Calculated properties

Calculations on Cs₂VOF₅ in I4mm with MACE-MPA-0 (machine-learned potential) (remark: without LO-TO splitting) yield a highest optical phonon frequency at Γ of 906 cm⁻¹.
With r²SCAN, we obtain for Ta₆CN₅ in P6̄m2 a ΔHf of -1.18 eV atom⁻¹.
Calculations on Ta₂WO₈ in Cm with LAK (remark: doubtful: it includes the strain energy of another functional's geometry) yield a ΔHf of -2.92 eV atom⁻¹.
With HSE, we obtain for Cu₂SiS₃ in Imm2 a length of lattice vector a of 3.623 Å, a b of 11.00 Å, a unit-cell edge length c of 5.364 Å, a ρ of 3.906 g/cm^3, a ⟨dNN⟩ of 2.184 Å and a shortest Si–neighbor distance in the first coordination shell of 2.085 Å. In experiments on Cu2SiS3 (wurtzite, P63mc), the density is 3.81 g/cm³ (300 K, high-temperature allotrope).
With MN15, we obtain for MgCd3SeS3 in Amm2 a V/N of 25.1 Å³ per atom.
With GGA-PBEsol, we obtain for Ca₂InNi₂ in Immm an incompressibility of 64 GPa.
With evGW@r²SCAN, we obtain for baddeleyite-type hafnia ([001]–[010] shear strain: +1.12%) a theoretical min. direct gap of 6.516 eV. Experimentally, unstrained HfO2 (monoclinic, P21/c) has a smallest direct gap of 5.61 eV (powder, 300 K, diffuse reflectance).
Calculations on Sc₂PbSb in R3̄m with HSE yield a V/N of 25.9 Å³ per atom.